DFT results

Within PBEsol, LiZrNO (Pmmn) is found to have a theoretical smallest direct gap of 1.712 eV.
LiScNiSn (No. 216) was studied in mBEEF, where its theoretical smallest direct gap equals 0.924 eV.
Within HSEsol, MgZn3Zr4Rh4 (No. 107) is found to have a density of states within about 0.4 eV of the Fermi level of 0.431 states/eV per atom and an energy of mixing from MgZrRh and ZnZrRh in the P4/nmm structure of -0.928 meV/atom.
W3Fe5 (No. 123) (under 3 GPa) was studied in WC, where its density of states within about 0.2 eV of the Fermi level equals 0.788 states/eV per atom, its spin polarisation near the Fermi level equals 6.26 % and its largest spin moment on one atom equals 1.998 μB.
In4BSb5 (No. 160) was studied in HSE06, where its volume equals 31.7 Å³ per atom.
Within r²SCAN, BaSn2S3 (No. 164) is found to have a volume of 27.5 Å³ per atom. As measured, BaSn2S3 (P21/m) has a volume of 26.70 Å³/atom (diffraction).
Mg2Sc2MoWO8 (C2/m) (-0.75% uniaxial strain along [010]) was studied in PET-OMat-S (machine-learned potential) (remark: not the ground state; doubtful: it relaxed to a cell whose proportions differ from the given one's by over 8%), where its energy relative to the unstrained cell equals 0.411 meV/atom and its uniaxial stress, positive in tension equals -1.441 GPa.
yttrium niobate (No. 216) was studied in r²SCAN, where its lowest optical phonon at the zone centre (negative if imaginary) equals 47.36 cm⁻¹, its mean electronic relative permittivity equals 2.224, its long-wavelength refractive index (mean over directions) equals 1.492 and its birefringence (extraordinary less ordinary index) equals 0.000.
NiIn2 (No. 225) (biaxial ε∥ = -1%, (001) plane) was studied in SevenNet-l3i5 (machine-learned potential) (remark: without LO-TO splitting), where its top optical phonon equals 142 cm⁻¹.
Within PBEsol, VReP2 (No. 164) is found to have a bulk modulus of 230 GPa.
Within TM, Sc3Pd2Zn3Si (P-62m) is found to have an energy of formation of -0.61 eV per atom.
Within r²SCAN, LaLuCu2O2Te2 (No. 99) (at the lattice parameters of LaLuCu2O2Se2) is found to have a lowest optical phonon at the zone centre (negative if imaginary) of 56.67 cm⁻¹.